At the DFT-PBEsol level, the (110) facet of Sc2ZnPb in P4/mmm (4.9 Å slab) shows a nearest-neighbor distance averaged over all atoms of 2.818 Å, a distance between the top and bottom atomic planes of the slab of 3.393 Å and a shortest nearest-neighbor distance of 2.759 Å.
According to SevenNet-0 (machine-learned potential), a neutral Al-on-Ga antisite defect (Al_Ga) (6-fold site) in GaAlO3 in P1 (supercell size: 30 atoms, reference: pure elements) has a formation energy E_f of -3.0 eV.
According to DFT-PBEsol, the (10-10) facet of Ga3AlIn2N6 in P31m (14.8 Å slab) has a surface formation energy of 1.6 J/m2.
Measurements on SrF2 (Fm-3m) find a volume of 15.54 Å³/atom (diffraction). At the DFT-PBEsol level, cubic SrF2 in Fm-3m shows a cell volume per atom of 16 A^3/atom.
According to DFT-PBEsol, the (001) facet of α-Sr2VO4 (6.3 Å slab) has a density of electronic states g(E) within roughly 0.2 eV on either side of the Fermi level of 0.400 states/eV per atom, a spin polarization near the Fermi level of 85.13 % and a maximum local spin moment of 0.633 μB.
When LaAlO3 (R-3c) is measured, the density is 6.51 g/cm³ (rhombohedral perovskite) and a = 3.788 Å (pseudocubic, single crystal, pseudocubic cell). At the DFT-PBE level, rhombohedral perovskite LaAlO3 shows a calculated density of 6.373 g/cc, a nearest-neighbor distance averaged over all atoms of 2.036 Å, a lattice parameter a of 5.411 Å, a c-axis length of 13.19 Å and a mean separation ⟨d⟩ between aluminum and its 6 closest neighbors of 1.922 Å.
At the DFT-PBEsol level, the (11-20) surface of Ga2PSb in P3m1 (8.1 Å film) shows a surface formation energy of 0.4 J/m2.
At the DFT-PBEsol level, ScInGa2O6 in P-3m1 shows a cell volume per atom of 11 A^3/atom.
At the optB86b-vdW level, the (100) facet of VWSi4 in C2/m (15.7 Å slab) (remark: doubtful: it includes the strain energy of another functional's geometry) shows a surface formation energy of 2.5 J/m2.
At the DFT (LDA) level, GeSi3C3Sn in P3m1 shows a lattice parameter a of 3.336 Å, a c-axis length of 11.28 Å, a calculated density of 4.759 g/cc, a nearest-neighbor distance averaged over all atoms of 1.944 Å and a shortest nearest-neighbor distance of 1.853 Å.
According to SevenNet-0 (machine-learned potential), a neutral missing N atom (v_N) (next to 6 Y) in Y2ScAlN4 in R3m (supercell size: 32 atoms, reference: pure elements) has a formation energy E_f of 4.2 eV.
At the DFT-PBEsol level, Al-site Sn (Sn_Al) in w-AlN (1 out of 18) shows a M_tot per cell of 0.926 μB and a maximum local spin moment of 0.173 μB.
At the DFT (LDA) level, Ba3Sr3P4O16 in C2/m (remark: doubtful: it includes the strain energy of another functional's geometry) shows an enthalpy of formation of -3.4 eV atom⁻¹.
According to HSE06@PBE, a two-dimensional crystal of MoSeTe in P-3m1 (3L) has a computed Eg of 1.0 eV.
According to revPBE, the (001) facet of FeGa3 in P42/mnm (16.5 Å slab) (remark: doubtful: it includes the strain energy of another functional's geometry) has a surface formation energy of 1.6 J/m2.
According to DFT (r2SCAN), NiTeSe in P3m1 has a density of electronic states g(E) within roughly 0.2 eV on either side of the Fermi level of 0.435 states/eV per atom and a Fermi velocity averaged over the Fermi surface of 5.394 10⁵ m/s.